Formula  Space group  Case  Theory  Remark  Result  observed
rock-salt cesium fluoride(110)  -  d_slab = 10.5 Å  HSE06@PBE  -  electron affinity 0.69 eV  -
ZrTiSi₄  F222  -  MACE-MPA-0 (machine-learned potential)  -  mean atomic volume 15.3 Å³ per atom  -
Pt3PdSi4  Pm  neutral Pt vacancy (site 1 of 3), 32-atom cell  GGA-PBE  -  average DOS within approximately ±0.4 eV of the Fermi level 0.243 states/eV per atom  -
1T-tantalum disulfide  -  P at the S position (P_S), substituted fraction x = 1/18  optB88-vdW  -  average DOS within approximately ±0.4 eV of the Fermi level 0.435 states/eV per atom  -
manganese aluminum  Pm3̄m  Cd at the Al position (Cd_Al), substituted fraction x = 1/16  GGA-PBEsol  -  unit cell dimension a 2.932 angstrom; ⟨d⟩ from the doped site to its 8 NNs 2.604 angstrom; change in average atomic volume 1.859 %  -
Sr2ZrTiO6  I4/m  -  GGA-PBEsol  -  mean atomic volume 12.7 Å³ per atom  -
NaLiTaNbO₆  R3  -  LAK  doubtful: it includes the strain energy of another functional's geometry  heat of formation -2.87 eV per atom  -
calcite-type scandium borate  -  Ge at the B position (Ge_B), substituted fraction x = 1/8  GGA-PBEsol  -  unit cell dimension a 4.817 angstrom; unit-cell parameter c 15.18 angstrom; ⟨d⟩ from the doped site to its 3 NNs 1.800 angstrom; change in average atomic volume 1.995 %  -
Ni₈GeSi₇  Cm  Ag at the Ni position (Ag_Ni) (site 4 of 6), 6.25% Ag substitution  GGA-PBEsol  -  average DOS within approximately ±0.4 eV of the Fermi level 0.296 states/eV per atom  -
Hf₃TiO₈  I4̄2m  -  GGA-PBEsol  -  computed widest gap in the density of states around E_F 3.368 eV; computed gap between the highest occupied and lowest unoccupied levels 3.368 eV  -
indium monosulfide  P6₃/mmc  -  DFT-LDA  -  computed smallest direct gap 0.621 eV  InS (orthorhombic, Pnnm): smallest direct gap 2.58 eV (single crystal, 10 K, optical absorption)
TiSnSe₄  P2/m  -  PET-OMat-S (machine-learned potential)  doubtful: it includes the strain energy of another functional's geometry  heat of formation -0.65 eV per atom  -
monoclinic yttrium oxide  -  P at the O position (P_O) (site 5 of 5), substituted fraction x = 1/18  HSEsol  -  computed widest gap in the density of states around E_F 2.532 eV; computed gap between the highest occupied and lowest unoccupied levels 1.246 eV; total spin moment per cell 1 Bohr magnetons; largest on-site spin moment 0.470 Bohr magnetons  undoped Y2O3 (Ia-3): band gap 5.5 eV
Fe2PCl  P4mm  sheet, 1 layer  DFT-LDA  -  magnetic moment 1.25 Bohr magnetons per atom  -
W₂CrMoO₁₂  Pmm2  -  WC  -  heat of formation -2.00 eV per atom  -
wurtzite GaN  P63mc  (10-10) surface, 13.9 Å film  GGA-PBE  -  computed smallest direct gap 1.508 eV  bulk GaN (wurtzite, P63mc): band gap 3.51 eV (2 K)
hafnium diselenide(001)  P2₁/c  d_slab = 9.9 Å  r²SCAN  -  specific surface energy 0.67 J m⁻²  -
Ga₂TeSe  P3̄m1  -  PET-OMat-S+D3(BJ) (machine-learned potential)  -  mean atomic volume 27.3 Å³ per atom  -
AlScGaN₃  I4mm  -  HSE03  -  computed smallest direct gap 1.737 eV  -
FeB-type TiSi  Pnma  (010) surface, 3.6 Å film  WC  doubtful: it includes the strain energy of another functional's geometry  specific surface energy 2.25 J m⁻²  -
InGa4As5  Imm2  (100) surface, 6.2 Å film  DFT-LDA  -  computed smallest direct gap 0.480 eV  Ga0.8In0.2As (alloy, F-43m): band gap 1.13 eV (film, 300 K, direct, epitaxial single crystal on (100) GaAs, n = 1e17 to 1e18 cm-3, electroreflectance)
Ca₃BN₃(110)  P4/mmm  d_slab = 10.0 Å  GGA-PBEsol  -  computed bandgap energy 0.74 eV  -
lithium indium telluride  P3m1  -  HSE  -  computed bandgap energy 0.60 eV  LiInTe2 (chalcopyrite, I-42d): band gap 1.46 eV
WZ indium arsenide(101̄0)  -  d_slab = 15.1 Å  MACE-MPA-0 (machine-learned potential)  -  specific surface energy 0.44 J m⁻²  InAs (F-43m): surface energy 0.43 J/m² (single crystal, (110) face, indentation)